Simulation summary

1. Y3LuB4 (Cm), +1.6% biaxial strain in the (001) plane: MS-B86bl (remark: doubtful: the cell isn't fully relaxed) density of states N(E) averaged over approximately EF ± 0.2 eV 0.630 states/eV per atom, E(ε) − E(0) 5.695 meV atom⁻¹, mean in-plane normal stress in the tension-positive convention 3.226 GPa
2. Sr2HFCl2 (P-4m2): optPBE-vdW me* 0.54 m_0
3. Sr2SnO4 (Cmce), -1% biaxial strain in the (100) plane: DFT (r2SCAN) mean atomic volume 14.7 Å³/atom
4. ZrTiSi (Fmmm): DFT (r2SCAN) E_form -0.73 eV per atom
5. Zr2CuPdAl2 (C2/m): DFT (PBEsol) (remark: doubtful: the cells may be in different spin or electronic states, so their differences needn't come from the stated change) mixing energy relative to ZrCuAl and ZrPdAl in the Imma structure 1.846 meV atom⁻¹
6. tetragonal BaMoO4, +1.5% biaxial strain in the (001) plane, other dimensions held: TPSSh computed smallest direct gap 5.087 eV; vs experiment: unstrained BaMoO4 (scheelite, I41/a): optical gap 4.3 eV (powder, solid-state synthesis at 900 C, crystallite size 154 nm, UV-Vis absorption)
7. Rb2SrIn (P4/mmm): r2SCAN+SOC (remark: doubtful) density of states N(E) averaged over approximately EF ± 0.2 eV 1.189 states/eV per atom, mean Fermi velocity ⟨vF⟩ 2.534 10⁵ m/s
8. Pb7Si (R3m): r2SCAN+SOC density of states N(E) averaged over approximately EF ± 0.2 eV 0.161 states/eV per atom
9. Y2PdTe (R3m): DFT (PBEsol) E_form -1.06 eV per atom
10. CaZrPd2 (P4/mmm): DFT (PBEsol) bulk elastic modulus 85 GPa
11. Pd3FeZn2 (P4/mmm): DFT (PBEsol) (remark: without LO-TO splitting) highest Γ-point phonon frequency 248 cm⁻¹
12. Cu3Au-type TiPt3, +2% uniaxial strain along [111]: LAK mean atomic volume 15.7 Å³/atom; vs experiment: unstrained TiPt3 (Pm-3m): volume 14.80 Å³/atom (diffraction)
13. Nb2VRh (P4/mmm): PBEsol+DMFT long-time d-shell moment in the paramagnet (maximum over sites) 0.234 Bohr magnetons, maximum equal-time d-shell moment 1.823 Bohr magnetons, mass enhancement factor 1.196
14. ordered Ta0.5Nb0.5N (P-62m): PET-OMAD-S (machine-learned potential) (remark: without LO-TO splitting) highest Γ-point phonon frequency 594 cm⁻¹
15. TiSi2C3 (P3m1), -3% uniaxial strain along [0001]: evGW0@r2SCAN computed band gap 1.79 eV
16. CaRhN (P42/mmc): DFT (r2SCAN) E_form -0.72 eV per atom
17. Ba3Sr (P4/mmm): DFT (r2SCAN) E_form 0.01 eV per atom
18. SnGeSi4 (P3m1): GFN1-xTB (tight binding) bulk elastic modulus 74 GPa
19. GeBiF5 (C2/c): DFT (r2SCAN) (remark: without LO-TO splitting) highest Γ-point phonon frequency 509 cm⁻¹
20. TaNbCo2Si2 (P-4m2): SevenNet-0 (machine-learned potential) mean atomic volume 14.9 Å³/atom
21. inverse Heusler Mn2RuSn: LDA (VWN) net spin moment 1.69 Bohr magnetons per atom
22. NbSiAs (P4/nmm), -2% biaxial strain in the (110) plane: DFT (r2SCAN) cell length a 3.482 Å, c-axis length 7.764 Å, D_calc 6.914 g/cm^3, average nearest-neighbour interatomic distance 2.566 Å, shortest Nb–X distance (X in the first shell) 2.635 Å, longest Nb bond length in the first coordination shell 2.775 Å; vs experiment: unstrained NbSiAs (P4/nmm): a = 3.491, c = 7.899 Å (diffraction)
23. CrMo2Ir6Zn3 (Cmmm): vdW-DF (remark: doubtful: it includes the strain energy of another functional's geometry) E_form -0.27 eV per atom
24. AsSeCl (P21/m): HSE06+D3(BJ) me* 0.50 m_0